tetragonal Al1 B3 N4 [P-4m2], (110) in-plane biaxial strain of +1.5% by SCAN => cell volume per atom 7.0 Å³/atom
orthorhombic O3 Si1 Zn1 [Ibam] by HSE06@PBE => calculated lowest direct band-gap energy E_dir 5.606 eV
beta-CsCl, (001) in-plane biaxial strain of -2% by PET-OMAD-S (machine-learned potential) => E_strained − E_unstrained 4.223 meV atom⁻¹, half-trace of the in-plane stress tensor (compression negative) -0.879 GPa
tetragonal As1 Cl2 Fe4 P1 [P4mm] by PBE+D3(BJ) => magnetic moment per atom 1.11 μB per atom
CoAuSi2As2 [R3m] by MACE-MPA-0 (machine-learned potential) => min. optical phonon freq. at Γ (imag. as negative) -49.06 cm^-1
Mg3SSe2 [P-6m2] by PET-OMat-S+D3(BJ) (machine-learned potential) (remark: without LO-TO splitting) => maximum zone-center phonon frequency (no LO-TO splitting) 372 cm^-1
rhombohedral ordered PbHf0.5Ti0.5O3 [R3m] by DFT (r2SCAN) (remark: doubtful: it includes the strain energy of another functional's geometry) => E − E(P4mm) 7.14 meV atom⁻¹
tetragonal Mn1 Ni1 Ti1 V1 [P4mm] by PET-OMat-S (machine-learned potential) (remark: without LO-TO splitting) => maximum zone-center phonon frequency (no LO-TO splitting) 331 cm^-1
In2 Mg1 Se4, 2D form by DFT-PBE => CBM depth below vacuum 4.23 eV
trigonal Mg2 O3 Zn1 [P-3m1], -0.8% [0001] uniaxial strain by r2SCAN+D4 => CBM effective mass 0.34 m_e
Sn2Si [Imma], +1% uniaxial strain along [010] by DFT-PBE => cell volume per atom 30.7 Å³/atom
hexagonal Mo1 N1 [P6_3/mmc], (0001) in-plane biaxial strain of -2% by rSCAN => total DOS at the Fermi energy 0.330 states/eV per atom
tetragonal Al3 As2 P1 [I-4m2], -2.25% [100] uniaxial strain by DFT (r2SCAN) => cell volume per atom 21.8 Å³/atom
cubic Cu1 I2 Ir2 P2 [F-43m] by MACE-MPA-0 (machine-learned potential) (remark: without LO-TO splitting) => maximum zone-center phonon frequency (no LO-TO splitting) 335 cm^-1
rhombohedral In6 O12 Te1 [R-3] by DFT-PBEsol => density 7.132 g/cc, average distance from each atom to its closest neighbor 2.033 Å, cell parameter a 9.485 Å, lattice parameter c 9.042 Å, Te-site bond length averaged over the 6 nearest neighbours 1.949 Å; vs experiment: a = 9.441, c = 8.994 Å (powder, cell quoted from ICSD 245526)
trigonal Al6 N1 P5 [P31m], (0001) in-plane biaxial strain of +1.2% by LAK => E_strained − E_unstrained 3.848 meV atom⁻¹, half-trace of the in-plane stress tensor (compression negative) 2.780 GPa
hexagonal Lu1 Ni5 [P6/mmm] by DFT (r2SCAN) => magnetic moment per atom 0.29 μB per atom
orthorhombic Ir1 Mo1 O5 [Amm2], (001) in-plane biaxial strain of +4.5% by DFT-PBE => cell parameter a 3.945 Å, b-axis length 4.113 Å, lattice parameter c 12.26 Å, density 6.147 g/cc, average distance from each atom to its closest neighbor 1.930 Å, smallest first-neighbour distance of oxygen 1.780 Å
monoclinic H2 K1 O3 P1 Te1 [Cm], +2.4% [010] uniaxial strain by DFT (r2SCAN) => E_strained − E_unstrained 1.037 meV atom⁻¹, tension-positive uniaxial stress 0.986 GPa
monoclinic Ge2 Pd1 Pt3 Si2 [Pm], (010) in-plane biaxial strain of +0.75% by PET-MAD-S 1.6 (machine-learned potential) => cell volume per atom 15.8 Å³/atom
rhombohedral ordered AlAs0.5Sb0.5 [R3m], (11-20) in-plane biaxial strain of +2% by GW (G0W0@PBE) => calculated energy gap 0.87 eV
tetragonal Hf2 K1 La1 O6 [P4/mmm] by SevenNet-0+D3(BJ) (machine-learned potential) => ΔE_f -3.42 eV per atom
trigonal As1 Ga2 In1 Sb2 [P3m1] by MACE-MPA-0 (machine-learned potential) => cell volume per atom 30.0 Å³/atom
tetragonal B2 Ni2 O6 Sr1 [I4/mcm] by DFT (r2SCAN) => magnetic moment per atom 0.00 μB per atom